First-principles data

calcium fluoride [P-62m] / r²SCAN / ρ_calc: 3.566 g/cm^3 / mean nearest-neighbour distance: 2.339 Å / a-axis lattice constant: 6.007 Å / c: 3.490 Å / ⟨d_NN⟩ (Ca site, 9-fold coordination): 2.415 Å [expt.: CaF2 (Fm-3m): density 3.18 g/cm³ (natural)]
AuGa [I4_1/amd] / r²SCAN / ρ_calc: 12.90 g/cm^3 / mean nearest-neighbour distance: 2.876 Å / a-axis lattice constant: 4.068 Å / c: 8.299 Å / ⟨d_NN⟩ (Ga site, 12-fold coordination): 2.896 Å
Mg4Pt3AuAlGa [P1] / r²SCAN / ρ_calc: 9.158 g/cm^3 / mean nearest-neighbour distance: 2.590 Å / a-axis lattice constant: 5.220 Å / cell parameter along the b axis: 5.222 Å / c: 7.786 Å / average distance from Ga to its 4 nearest neighbors: 2.511 Å
In5Ga2As7 [R3m] / r²SCAN / ρ_calc: 5.465 g/cm^3 / mean nearest-neighbour distance: 2.566 Å / a-axis lattice constant: 4.232 Å / c: 72.74 Å / ⟨d_NN⟩ (As site, 4-fold coordination): 2.595 Å
K3TaO8 [I-42m] / GGA-PBEsol / ρ_calc: 3.936 g/cm^3 / mean nearest-neighbour distance: 1.840 Å / a-axis lattice constant: 6.796 Å / c: 7.788 Å / mean first-shell distance at the K site: 2.913 Å [expt.: a = 6.8 Å (powder X-ray diffraction)]
Sc2SiGeTe6 [R3] / r²SCAN+D3(BJ) / ρ_calc: 5.171 g/cm^3 / mean nearest-neighbour distance: 2.583 Å / a-axis lattice constant: 7.048 Å / c: 21.41 Å / mean first-shell distance at the Te site: 2.545 Å
Cd2Hg2SSe2Te [C2] / r²SCAN / ρ_calc: 6.599 g/cm^3 / mean nearest-neighbour distance: 2.617 Å / a-axis lattice constant: 13.84 Å / cell parameter along the b axis: 6.193 Å / c: 6.192 Å / lattice angle β of the conventional cell: 116.5 °
AgAuSn [I4mm] / r²SCAN / ρ_calc: 11.74 g/cm^3 / mean nearest-neighbour distance: 2.815 Å / a-axis lattice constant: 3.750 Å / c: 8.521 Å / min. NN distance for Au: 2.859 Å